Calculated properties

monoclinic SnCsCl3 | r2SCAN+rVV10 | shear modulus: 5 GPa | Young's modulus: 14 GPa
X2-Lu2SiO5 in C2/c | r²SCAN | shear modulus: 68 GPa | Young's modulus: 169 GPa; vs measured: shear modulus 71 GPa (polycrystal, 295 K, impulse excitation), Young's modulus 176 GPa (polycrystal, 295 K, impulse excitation)
Fe3Si in Fm-3m | r²SCAN | shear modulus: 49 GPa | Young's modulus: 136 GPa; vs measured: shear modulus 88 GPa (experimental value quoted from Rausch and Kayser), Young's modulus 203.07 GPa
Hf3GaN2 in P-6m2, hexagonal | r²SCAN | shear modulus: 119 GPa | Young's modulus: 296 GPa
InMg2BiO6 in R3, rhombohedral | r²SCAN | shear modulus: 79 GPa | Young's modulus: 200 GPa
Heusler FeRu2Si | r²SCAN | shear modulus: 137 GPa | Young's modulus: 352 GPa
P4O7Se in P-1, triclinic | r2SCAN+D4 | shear modulus: 7 GPa | Young's modulus: 18 GPa
PtLa2Si3 in P6/mmm, hexagonal | r²SCAN | shear modulus: 66 GPa | Young's modulus: 164 GPa